Calculated properties

PBEsol gives P substituting for O (site 4 of 5) in Bi2Se3O10 (C2/c) (1 in 20) (remark: doubtful) a calculated widest gap near the Fermi level of 0.969 eV.
vdW-DF3-opt1 predicts that SnClI (No. 62) has a calculated widest gap near the Fermi level of 2.230 eV and a calculated gap between filled and empty levels of 2.230 eV.
In experiments on TeO3 (R-3c), the band gap is 3.1 eV (reanalysis of a published diffuse reflectance spectrum). DD-r²SCANH gives TeO<sub>3</sub> (No. 167) a calculated widest gap near the Fermi level of 3.743 eV and a calculated gap between filled and empty levels of 3.743 eV.
HSE06 predicts that Se<sub>P</sub> (site 5 of 5) in Ba<sub>2</sub>P<sub>7</sub>I (No. 11) (1 of 28 replaced) has a calculated widest gap near the Fermi level of 0.919 eV, a calculated gap between filled and empty levels of 0.919 eV, a net spin moment of the cell of 1 μB and a largest spin moment on one atom of 0.199 μB.
Experiment gives Si0.5Ge0.5 (alloy, amorphous) an optical gap of 1.45 eV (film, hydrogenated a-Si,Ge:H, about 50 at.% Ge, glow discharge, Tauc plot). OFR2 gives SiGe (C2) a calculated widest gap near the Fermi level of 0.591 eV and a calculated gap between filled and empty levels of 0.591 eV.
HSE06 gives B<sub>6</sub>P<sub>5</sub>As (No. 8) a calculated widest gap near the Fermi level of 1.901 eV and a calculated gap between filled and empty levels of 1.901 eV.
DSH predicts that In<sub>2</sub>S<sub>2</sub>Se (No. 109) has a calculated widest gap near the Fermi level of 3.548 eV and a calculated gap between filled and empty levels of 3.548 eV.
r²SCAN0 gives ordered Hg<sub>0.5</sub>Zn<sub>0.5</sub>Se (No. 31) a calculated widest gap near the Fermi level of 1.739 eV and a calculated gap between filled and empty levels of 1.739 eV.
In experiments on undoped CdSe (α, P63mc), the band gap is 1.74 eV (298 K). HSE06 gives Pd<sub>Cd</sub> in wurtzite CdSe (No. 186) (1 of 18 replaced) (remark: doubtful) a calculated widest gap near the Fermi level of 0.778 eV and a calculated gap between filled and empty levels of 0.778 eV.
HSE12 predicts that ordered Zr<sub>0.75</sub>Ti<sub>0.25</sub>O<sub>2</sub> (No. 215) has a calculated widest gap near the Fermi level of 5.799 eV and a calculated gap between filled and empty levels of 5.799 eV.
Experiment gives undoped SrTiO3 (perovskite, Pm-3m) a band gap of 3.26 eV. WC gives Ba<sub>Sr</sub> in cubic SrTiO<sub>3</sub> (No. 221) (1 of 8 replaced) a calculated widest gap near the Fermi level of 1.819 eV and a calculated gap between filled and empty levels of 1.819 eV.
HSE06 gives Ag substituting for Cd in CdZn2Se3 (I-4m2) (1 in 5) a calculated widest gap near the Fermi level of 1.746 eV and a calculated gap between filled and empty levels of 0.000 eV.
As measured, undoped AgAlSe2 (I-42d) has a band gap of 2.55 eV. PBEsol predicts that Lu<sub>Ag</sub> in chalcopyrite AgAlSe<sub>2</sub> (1 of 8 replaced) has a calculated widest gap near the Fermi level of 1.059 eV and a calculated gap between filled and empty levels of 0.000 eV.
r²SCAN+D3(BJ)+SOC predicts that KNa<sub>2</sub>Ag<sub>3</sub>P<sub>2</sub> (No. 166) has a calculated widest gap near the Fermi level of 0.781 eV and a calculated gap between filled and empty levels of 0.781 eV.
evGW@r²SCAN gives neutral Te<sub>I</sub> in BiTeO<sub>3</sub>I (No. 14) (supercell of 24 atoms) (remark: doubtful) a calculated widest gap near the Fermi level of 2.033 eV.
HSE06 predicts that neutral F<sub>i</sub> in Rb<sub>2</sub>P<sub>3</sub> (No. 69) (supercell of 30 atoms) has a calculated widest gap near the Fermi level of 1.398 eV and a calculated gap between filled and empty levels of 0.000 eV.